DFT results

* SrPbSe2 (space group R-3m): PBEsol formation energy -1.3 eV per atom
* tetragonal zirconia, biaxial ε∥ = -3.6%, (110) plane: PBE volume 11 Å³ per atom [measured: unstrained ZrO2 (P42/nmc): volume = 11.13 Å³/atom (diffraction)]
* SnZnTe2, sheet, +1.5% biaxial strain in its plane: LAK (remark: doubtful) mean electron effective mass 0.17 electron masses
* KCdSb (space group P4/nmm, No. 129), -3% (001) biaxial strain, out-of-plane dimension fixed: PBEsol mean distance to the nearest neighbour 3.093 Å, shortest distance from Sb to its first shell of neighbours 2.917 Å, longest distance from Sb to its first shell of neighbours 2.917 Å
* AuBr (space group P42/ncm): PBE0@PBE calculated band gap 3.2 eV
* γ-nickel: LDA elastic constant C12 207.7 GPa, elastic constant C44 159.2 GPa, largest spin moment on one atom 0.633 μB, Poisson's ratio (Hill average) 0.304, longitudinal speed of sound in a polycrystal 6.478 km/s, transverse speed of sound in a polycrystal 3.437 km/s [measured: C12 = 154.9 GPa (single crystal, 300 K), C44 = 125 GPa (single crystal, 300 K), ordered moment = 0.6 μB (for Ni, reduced to saturation at 0 K), Poisson's ratio = 0.304 (A1 (fcc)), longitudinal speed of sound = 5777 m/s, or 5.777 km/s (fcc, polycrystal), transverse speed of sound = 3000 m/s (298 K)]
* SrPbNd4O8 (space group Amm2): PBE (remark: doubtful) hole mass (harmonic mean over directions) 7.334 m_e
* hcp Ru (space group P63/mmc): PBEsol volume 13 Å³ per atom [measured: volume = 13.55 Å³/atom (diffraction)]
* W6IrPt (space group P4/mmm, No. 123): MACE-MPA-0 (machine-learned potential) shear modulus (Hill average) 67.31 GPa, Young's modulus (Hill average) 187.2 GPa, elastic constant C11 349.6 GPa, elastic constant C12 256.9 GPa, elastic constant C13 251.4 GPa, elastic constant C33 352.8 GPa
* MgCuPCl (space group Pmm2, No. 25): PBE lattice constant a 3.496 Å, lattice constant b 4.266 Å, lattice constant c 6.120 Å, density 2.807 g/cm³, mean distance to the nearest neighbour 2.326 Å, shortest distance from P to its first shell of neighbours 2.207 Å
* wurtzite aluminum nitride (space group P6_3mc, No. 186), [11-20] axis strained uniaxially by +2%: LDA energy relative to the unstrained cell 3.979 meV/atom, uniaxial stress, positive in tension 6.166 GPa
* gallium selenide, 2D slab, strained +1% along both in-plane axes: PBEsol mean distance to the nearest neighbour 2.451 Å, height between the outermost atoms 4.753 Å, shortest distance from Ga to its first shell of neighbours 2.433 Å, longest distance from Ga to its first shell of neighbours 2.470 Å
* Ge4SSe3 (space group P2_1, No. 4), [010] axis strained uniaxially by -1.2%: rev-vdW-DF2 lattice constant a 7.712 Å, lattice constant b 4.317 Å, lattice constant c 11.56 Å, density 5.120 g/cm³, mean distance to the nearest neighbour 2.543 Å, shortest distance from Ge to its first shell of neighbours 2.456 Å
* NaSbTe2 (space group R-3m, No. 166): LAK volume 33 Å³ per atom
* K2SnAs2 (space group Ibam): PBEsol hole mass (harmonic mean over directions) 1.238 m_e
* ScAlN2 (space group R3m, No. 160): PBEsol volume 12 Å³ per atom